DFT results

Compound; Space group; Case; Method; Computed smallest direct gap [eV]; measured
cubic BN; F-43m, #216; +3.6% strain along the [001] axis, no transverse cell relaxation; HSE06@PBE; 10.24; BN (hexagonal (h-BN), P63/mmc): smallest direct gap = 6.45 eV (film, doped, 300 K, photocurrent excitation spectroscopy)